Calculated properties

formula, space group, system, method, remark, result, experiment
ZrNbFe₂P₂, Pmn2₁, -, r²SCAN+rVV10, "doubtful: the average over energy may be far from the value at the Fermi level itself, and can even change the other way", density of states within about 0.4 eV of the Fermi level 0.584 states/eV per atom, -
Nb2WMoCo8, P3m1, -, optB88-vdW, -, density of states within about 0.4 eV of the Fermi level 1.541 states/eV per atom, -
ZrNbSn2Se8, Pm, on the lattice of ZrNbSn2S8, HSE06+D3(BJ), -, density of states within about 0.4 eV of the Fermi level 0.160 states/eV per atom, -
La8Pt2Se2TeS3, C2/m, -1.5% biaxial strain in the (100) plane, PBEsol, -, "density of states within about 0.4 eV of the Fermi level 0.614 states/eV per atom; energy relative to the unstrained cell 6.980 meV/atom; mean in-plane stress, positive in tension -2.995 GPa", -
ScCoBC, Pmc2₁, -, PBEsol, -, density of states within about 0.4 eV of the Fermi level 0.628 states/eV per atom, -
Sn₆S₅, C2/m, [001] axis strained uniaxially by -1.6%, MVS, -, density of states within about 0.4 eV of the Fermi level 0.249 states/eV per atom, -
Pt₁₀SeS₇, P1, -, r2SCAN, -, density of states within about 0.4 eV of the Fermi level 0.289 states/eV per atom, -
SrAg₂CuF₈, I4̄, -, PBEsol, -, density of states within about 0.4 eV of the Fermi level 0.332 states/eV per atom; spin polarisation near the Fermi level 27.28 %; largest spin moment on one atom 0.512 μB, -
hematophanite (Pb₄Fe₃O₈Cl), -, at 3 GPa, r2SCAN, -, density of states within about 0.4 eV of the Fermi level 0.172 states/eV per atom; spin polarisation near the Fermi level -62.39 %; largest spin moment on one atom 4.087 μB, "Pb4Fe3O8Cl (P4/mmm): ordered moment = 3.94 μB (for Fe, at 10 K, by neutron diffraction, on a powder)"
Sc₃TiN₄, P2/c, cell parameters taken from Sc₃CrN₄, PBEsol, -, density of states within about 0.4 eV of the Fermi level 0.203 states/eV per atom, -
GeSnTe4, Cmc21, -, rev-vdW-DF2, -, density of states within about 0.4 eV of the Fermi level 0.450 states/eV per atom, -
fct CoPt, -, spin-parallel state, AM05, -, density of states within about 0.4 eV of the Fermi level 1.135 states/eV per atom; spin polarisation near the Fermi level -58.76 %; largest spin moment on one atom 1.936 μB, "CoPt (P4/mmm): ordered moment = 1.7 μB (for Co, on a powder)"